{"compound": "RbYO2", "space_group": "#194", "system": "under an applied pressure of 10 GPa", "method": "DFT (r2SCAN)", "bulk modulus K [GPa]": 131}
{"compound": "MoCr4Al", "space_group": "#216", "method": "DFT-PBEsol", "lowest zone-center optical phonon frequency (negative if imaginary) [cm-1]": 210.2}
{"compound": "BaZnGa2", "space_group": "#63", "method": "DFT-PBEsol", "bulk modulus K [GPa]": 45}
{"compound": "LaAuPb", "space_group": "P63mc", "system": "+2.25% shear strain between [1-100] and [0001]", "method": "PBE0", "calculated bandgap energy [eV]": 0.00}
{"compound": "Ca2ZnWO6", "space_group": "I4/m", "method": "DFT (r2SCAN)", "calculated density [g/cm^3]": 5.986, "average nearest-neighbor distance [angstrom]": 2.032, "length of lattice vector a [angstrom]": 5.467, "c [angstrom]": 7.898, "mean distance between the calcium site and the 12 closest atoms [angstrom]": 2.771}
{"compound": "TaAl8", "space_group": "#139", "system": "constrained to the CrAl8 lattice", "method": "DFT-PBEsol", "average nearest-neighbor distance [angstrom]": 2.777, "mean distance between the tantalum site and the 12 closest atoms [angstrom]": 2.783}
{"compound": "TaPd", "space_group": "#123", "method": "DFT (r2SCAN)", "elastic stiffness constant C13 [GPa]": 155.7, "elastic stiffness constant C33 [GPa]": 356.3, "elastic stiffness constant C44 [GPa]": 120.2, "Voigt-Reuss-Hill Poisson ratio ν_VRH": 0.343, "longitudinal wave velocity of the polycrystalline aggregate [km s⁻¹]": 4.684, "transverse wave speed cT in a polycrystalline solid [km s⁻¹]": 2.292}
{"compound": "CoCu4", "space_group": "#84", "method": "DFT-PBEsol", "E_f [eV per atom]": 0.11}
{"compound": "Ca2IrRhZn4", "space_group": "#38", "method": "r2SCAN+D3(BJ)-ATM+SOC", "density of states within about 0.2 eV of the Fermi energy [states/eV per atom]": 0.400}
{"compound": "PdSe2", "space_group": "Pa-3", "method": "hybrid DFT (HSE06)", "atomic volume [Å3/atom]": 19.9, "experiment": "PdSe2 (Pbca): volume 21.20 Å³/atom (diffraction)"}
{"compound": "La3Cu", "space_group": "#62", "system": "(001) biaxial strain, ε = +0.75%", "method": "DFT (r2SCAN)", "length of lattice vector a [angstrom]": 7.202, "b lattice parameter [angstrom]": 10.56, "c [angstrom]": 6.677, "calculated density [g/cm^3]": 6.281, "average nearest-neighbor distance [angstrom]": 2.991, "shortest bond length from Cu to its first coordination sphere [angstrom]": 2.982}
{"compound": "Rb2VBr2I4", "space_group": "I4/mmm", "method": "hybrid DFT (HSE06)", "directionally averaged hole effective mass (harmonic mean) [m₀]": 0.852, "largest on-site spin moment [Bohr magnetons]": 1.151}
{"compound": "Ca2RhZnO6", "space_group": "#12", "system": "under an applied pressure of 10 GPa", "method": "DFT (LDA)", "density of states within about 0.2 eV of the Fermi energy [states/eV per atom]": 0.700, "spin polarisation in the vicinity of the Fermi level [%]": 0.62, "largest on-site spin moment [Bohr magnetons]": 0.566}
{"compound": "Hg2Zn3S5", "space_group": "R3m", "system": "-3% uniaxial strain along [1-100]", "method": "DFT (LDA)", "calculated smallest valence-to-conduction band gap at the same k-point [eV]": 0.372}
{"compound": "Cs2TlCl5", "space_group": "#107", "method": "DFT-PBEsol", "bulk modulus K [GPa]": 10}
{"compound": "BAl2P2As", "space_group": "#156", "method": "r2SCAN+SOC", "remark": "doubtful: it includes the strain energy of another functional's geometry", "E_f [eV per atom]": -0.39}
{"compound": "MgZrZn", "space_group": "#129", "method": "BEEF-vdW", "atomic volume [Å3/atom]": 20.0}
{"compound": "HfSn2S5Se", "space_group": "#8", "system": "under an applied pressure of 0.5 GPa", "method": "rev-vdW-DF2", "calculated smallest valence-to-conduction band gap at the same k-point [eV]": 0.837}
{"compound": "TaNbO5", "space_group": "#8", "system": "[001], [010] shear strain component = +3%", "method": "hybrid DFT (HSE06)", "calculated smallest valence-to-conduction band gap at the same k-point [eV]": 4.523, "ΔE vs. the undeformed cell [meV per atom]": 1.144, "shearing stress [GPa]": 0.679}
{"compound": "Co3Si", "space_group": "#59", "method": "PET-OMat-S (machine-learned potential)", "E_f [eV per atom]": -0.28}
{"compound": "CdAl2O4", "space_group": "Imma", "system": "+4.5% biaxial strain in the (001) plane, other dimensions held", "method": "hybrid DFT (HSE06)", "calculated smallest valence-to-conduction band gap at the same k-point [eV]": 3.237, "directionally averaged hole effective mass (harmonic mean) [m₀]": 1.094, "ΔE vs. the undeformed cell [meV per atom]": 48.45, "average in-plane stress (tensile positive) [GPa]": 14.68}
{"compound": "Re3Co", "space_group": "#194", "system": "constrained to the Mn3Co lattice", "method": "DFT (r2SCAN)", "average nearest-neighbor distance [angstrom]": 2.405, "mean distance between the rhenium site and the 12 closest atoms [angstrom]": 2.439}
{"compound": "Co5Cu3", "space_group": "#166", "method": "SevenNet-0 (machine-learned potential)", "remark": "without LO-TO splitting", "highest Γ-point phonon frequency [cm-1]": 264}
{"compound": "RbFeO6I", "space_group": "#149", "method": "MACE-MPA-0 (machine-learned potential)", "bulk modulus K [GPa]": 37}
{"compound": "HfTa2C", "space_group": "#65", "method": "DFT (r2SCAN)", "maximum first-shell Ta–neighbour separation r_max [angstrom]": 2.141}
{"compound": "Sr2SeI2", "space_group": "#166", "method": "SevenNet-0+D3(BJ) (machine-learned potential)", "remark": "without LO-TO splitting", "highest Γ-point phonon frequency [cm-1]": 146}
{"compound": "Cd4HfSiO8", "space_group": "#10", "method": "GW (G0W0 from r2SCAN)", "calculated bandgap energy [eV]": 2.54}
{"compound": "Ni3CoSn3", "space_group": "#8", "method": "DFT (LDA)", "remark": "doubtful: it includes the strain energy of another functional's geometry", "E_f [eV per atom]": -0.09}
{"compound": "silica (SiO2)", "space_group": "#141", "system": "uniaxial [100] strain of +1%, laterally clamped", "method": "SCAN+rVV10", "calculated smallest valence-to-conduction band gap at the same k-point [eV]": 6.361, "experiment": "unstrained SiO2 (P42/mnm): optical gap 8.75 eV (single crystal, 290 K, optical absorption threshold)"}
{"compound": "Ge10Sn3SiC2", "space_group": "Cm", "system": "+2.4% uniaxial strain along [010]", "method": "DFT-PBEsol", "atomic volume [Å3/atom]": 21.7}
{"compound": "RbMg4P3", "space_group": "#166", "method": "DFT-PBEsol", "E_f [eV per atom]": -0.63}
{"compound": "In3AlP4", "space_group": "#166", "system": "-3% strain applied along the [0001] axis", "method": "DFT-PBEsol", "calculated bandgap energy [eV]": 0.00, "experiment": "In3AlP4 (alloy, P63mc): band gap 2.05 eV (nanostructure, 300 K, cathodoluminescence)"}